{"formula": "Ca2Ge3O8", "sg": "C2/m, monoclinic", "xc": "r²SCAN", "compression modulus [GPa]": 148}
{"formula": "InSb2S4Cl", "sg": "C2/m, monoclinic", "xc": "r2SCAN+rVV10", "compression modulus [GPa]": 35}
{"formula": "PbSb2O6-type SrSb2O6", "sg": "P-31m", "xc": "r²SCAN", "compression modulus [GPa]": 102}
{"formula": "AgCd2GaPo4", "sg": "Pmn21", "xc": "r²SCAN", "compression modulus [GPa]": 37}
{"formula": "GdAuO3", "sg": "Pnma, orthorhombic", "xc": "r²SCAN", "compression modulus [GPa]": 83}
{"formula": "boron oxide (B2O3)", "sg": "I2_13, cubic", "experimental value": "B2O3 (amorphous): bulk modulus 12.1 GPa (293 K)", "xc": "r²SCAN", "compression modulus [GPa]": 1}
{"formula": "Ca3La7Ce3N13", "sg": "R3, rhombohedral", "xc": "r²SCAN", "compression modulus [GPa]": 123}
{"formula": "Mg2TiB6", "sg": "P6/mmm", "xc": "r²SCAN", "compression modulus [GPa]": 178}
{"formula": "Bi2MoO6", "sg": "Pca2_1, orthorhombic", "xc": "PBEsol", "compression modulus [GPa]": 47}
{"formula": "spinel zirconium(IV) nitride", "experimental value": "Zr3N4 (cubic (c-Zr3N4), I-43d): bulk modulus 219 GPa", "xc": "r²SCAN", "compression modulus [GPa]": 216}
{"formula": "Co8Ir", "sg": "I4/mmm, tetragonal", "xc": "r²SCAN", "compression modulus [GPa]": 213}
{"formula": "Tl3Ge3S2", "sg": "P-3m1, trigonal", "xc": "r2SCAN+rVV10", "compression modulus [GPa]": 30}
{"formula": "NbW3C3N", "sg": "Pmm2, orthorhombic", "xc": "r²SCAN", "compression modulus [GPa]": 384}
{"formula": "CrVO2(OH)2", "sg": "Pm, monoclinic", "xc": "r2SCAN+rVV10", "compression modulus [GPa]": 115}
{"formula": "In4PH4I5", "sg": "P2, monoclinic", "xc": "r2SCAN+rVV10", "compression modulus [GPa]": 13}
{"formula": "beta-molybdenum diboride", "experimental value": "bulk modulus 314 GPa (powder, synchrotron XRD in diamond anvil cell to 24.1 GPa)", "xc": "r²SCAN", "compression modulus [GPa]": 312}
{"formula": "BaNi4O8", "sg": "P-3m1, trigonal", "xc": "r2SCAN+U", "compression modulus [GPa]": 94}
{"formula": "Rb10Pt9S14", "sg": "R3m, rhombohedral", "xc": "r²SCAN", "compression modulus [GPa]": 23}
{"formula": "HfTaW3C2", "sg": "I4mm", "xc": "r²SCAN", "compression modulus [GPa]": 288}
{"formula": "Ag2HgGeTe3S", "sg": "Cm, monoclinic", "xc": "r2SCAN+rVV10", "compression modulus [GPa]": 39}
{"formula": "Ca2Bi2O7", "sg": "Imma, orthorhombic", "xc": "r²SCAN", "compression modulus [GPa]": 122}
{"formula": "TiZn4", "sg": "R-3m, rhombohedral", "xc": "r²SCAN", "compression modulus [GPa]": 100}
{"formula": "NaHg3", "sg": "P6_3/mmc, hexagonal", "xc": "r²SCAN", "compression modulus [GPa]": 26}
{"formula": "La2Ag2NiO4", "sg": "P4/mmm, tetragonal", "xc": "r²SCAN", "compression modulus [GPa]": 78}
{"formula": "Cu2BeSnS4", "sg": "I-42m", "xc": "r²SCAN", "compression modulus [GPa]": 81}
{"formula": "Cu3TaO4", "sg": "I23, cubic", "xc": "r2SCAN+U", "compression modulus [GPa]": 80}
{"formula": "HfNbC2", "sg": "P6_3/mmc, hexagonal", "xc": "r²SCAN", "compression modulus [GPa]": 272}
{"formula": "B1 thulium antimonide", "xc": "r2SCAN+rVV10", "compression modulus [GPa]": 70}
{"formula": "Zr3Al2", "sg": "P4_2/mnm, tetragonal", "xc": "r²SCAN", "compression modulus [GPa]": 111}
{"formula": "Sr3SnS4", "sg": "I-43m, cubic", "xc": "r²SCAN", "compression modulus [GPa]": 45}
{"formula": "Cu4Ni3MoO8", "sg": "R-3m, rhombohedral", "xc": "r²SCAN", "compression modulus [GPa]": 144}
{"formula": "Cu2Ge3As2Te2", "sg": "Imm2", "xc": "r2SCAN+rVV10", "compression modulus [GPa]": 66}